1. SiGe (P63mc), -4.5% biaxial strain in the (11-20) plane, other dimensions held: DFT-HSE06 (remark: doubtful: the gap is so narrow that the bands may be crossed or inverted) theoretical lowest direct bandgap 0.868 eV
2. PtSTe (P3m1): r²SCAN+rVV10 average volume per atom 21.0 A^3/atom
3. Co$_{4}$AlGe (P$\bar{6}$m2, hexagonal): DFT-r2SCAN mean density of states in a window of roughly ±0.2 eV centred on E$_{F}$ 0.885 states/eV per atom, electron spin polarization in an energy window around E$_{F}$ -66.48 %, maximum spin magnetic moment on a single atom 1.813 μB
4. theta-Ni$_{2}$Si (P6$_{3}$/mmc, hexagonal): DFT-PBEsol average volume per atom 10.6 A^3/atom [measured: volume 10.51 Å³/atom (diffraction)]
5. LiAgCl$_{2}$ (R$\bar{3}$m, rhombohedral): DFT-r2SCAN theoretical lowest direct bandgap 3.713 eV
6. Hf2ZrO6 (P-3m1): DFT-PBE reciprocal of the direction-averaged inverse hole effective mass 0.723 mₑ
7. ZrSi$_{5}$C$_{2}$Ge$_{4}$ (Cm, monoclinic): DFT-r2SCAN average volume per atom 18.2 A^3/atom
8. BaSrZr$_{2}$O$_{6}$ (P4/mmm, tetragonal): DFT-PBEsol (remark: doubtful: it includes the strain energy of another functional's geometry) ΔE$_{f}$ -3.39 eV/atom